When GaV2 [#139] (in the V2Al lattice) is calculated with DFT (PBEsol), the ρ_0 × λ (∥ c) is 44.90 10⁻¹⁶ Ω m². When GaIr2Zn [#123] is calculated with r2SCAN meta-GGA, the mean atomic volume is 13.6 Å³ per atom. We ran HSE06 hybrid DFT on BaIn5 [P6/mmm] and found that its density of states within about 0.2 eV of the Fermi energy is 0.524 states/eV per atom. When Ga5InSb6 [#146] (biaxially strained by +2% in the (0001) plane) is calculated with r2SCAN meta-GGA, the lattice parameter a is 7.721 Å, the cell length c is 21.48 Å, the crystallographic density D_x is 5.364 g cm⁻³, the ⟨d_NN⟩ is 2.692 Å, the minimum first-shell distance around In is 2.814 Å and the maximum distance from In to its first-shell neighbors is 2.837 Å. We ran BLYP on MoPtNi2 [Pmm2] and found that its density of states within about 0.2 eV of the Fermi energy is 1.116 states/eV per atom and its average Fermi velocity is 2.640 10⁵ m/s. We ran vdW-DF3-opt1 on Nb5Ni [#65] (pressurized to 5 GPa) and found that its mean atomic volume is 16.0 Å³ per atom. In experiments on Nb5Ni (Fd-3m) at ambient pressure, the volume is 16.44 Å³/atom (diffraction). We ran HSE06 hybrid DFT on AsRhTe [#29] and found that its calculated electronic band gap is 0.91 eV. We ran MACE-MPA-0 (machine-learned potential) on Pt3Ti [#139] and found that its lowest Γ-point phonon frequency excluding acoustic modes (imaginary reported as negative) is 85.84 1/cm. We ran vdW-DF2 on TiVCSi [Pmm2] and found that its mean atomic volume is 13.5 Å³ per atom. When NiCuSb2 [P-3m1] is calculated with r2SCAN meta-GGA, the density of states within about 0.2 eV of the Fermi energy is 0.359 states/eV per atom and the average Fermi velocity is 7.683 10⁵ m/s. When MoNbPdTa [#216] is calculated with mBEEF, the enthalpy of formation is -0.13 eV atom⁻¹. We ran r2SCAN meta-GGA on AlGa2Pd4Sc [#123] and found that its crystallographic density D_x is 8.740 g cm⁻³, its ⟨d_NN⟩ is 2.672 Å and its mean distance d_avg of the 8 nearest atoms from the Al site is 2.644 Å.